## RhPS$_{4}$ [C2/m]
r2SCAN, of the electrons alone results
birefringence: 1.068
refractive index: 2.963

## AuCu3-type ThSn$_{3}$ [Pm$\bar{3}$m]
r2SCAN, at 300 K with vibrations results
volume at 300 K with vibrations by r2SCAN: 27.12 Å³ per atom
experiment: volume 26.31 Å³/atom (diffraction)

## Li$_{2}$YRh$_{2}$ [I4/mmm]
r2SCAN meta-GGA results
net magnetic moment: 0.00 μB/atom

## RbSrAs [P6$_{3}$/mmc]
r2SCAN+rVV10 results
formation energy: -0.94 eV/atom

## CsScO$_{2}$ [R3m]
DFT (PBEsol) results
net magnetic moment: 0.00 μB/atom

## NaLiSO$_{4}$ (lithium sodium sulfate) [I$\bar{4}$]
HSE06 hybrid DFT results
formation energy: -1.92 eV/atom

## Th$_{4}$Si$_{3}$Te$_{2}$ [P$\bar{3}$m1]
r2SCAN meta-GGA results
root-mean-square Fermi velocity: 5.59 10⁵ m/s
ratio of the middle to the lowest plasma frequency: 6.9

## ZnICl [Pna21]
r2SCAN meta-GGA results
net magnetic moment: 0.00 μB/atom

## Ca$_{4}$Pt$_{3}$ [P4/mmm]
r2SCAN meta-GGA results
volume: 23.9 Å³/atom

## Pb2WO5 [C2/m]
r2SCAN meta-GGA results
remark: or more
hole mass in the heaviest direction: 50 mₑ

## NaAlTe$_{2}$ [I4/mcm]
r2SCANh results
formation energy: -0.86 eV/atom

## LiGe$_{2}$N$_{3}$ [Cmc2$_{1}$]
a calculation of effective masses (r2SCAN on HSE06's structure, without spin-orbit coupling) results
hole mass in the lightest direction: 1.19 mₑ
hole mass in the heaviest direction: 5.55 mₑ
holes' distance to the next band at their edge: 0.06 eV
electrons' least distance to the next band, among the states near their edge: 1.84 eV
holes' least distance to the next band, among the states near their edge: 0.00 eV

## Ba2Sr2Tl [I4/mmm]
DFT (PBEsol) results
net magnetic moment: 0.00 μB/atom

## Fe$_{2}$Be$_{3}$Zn [R$\bar{3}$m]
DFT (PBE) results
density: 5.76 g/cm³
energy above competing phases: 130 meV/atom
cohesive energy: 3.77 eV/atom
states at Fermi level: 0.38 per eV per atom

## Ba$_{2}$ThPoO$_{6}$ [R$\bar{3}$]
r2SCAN meta-GGA results
mean electron effective mass: 1.04 m_e

## CsTlSb$_{2}$O$_{4}$ [P$\bar{1}$]
r2SCAN+rVV10 results
density: 6.15 g/cm³
cohesive energy: 3.93 eV/atom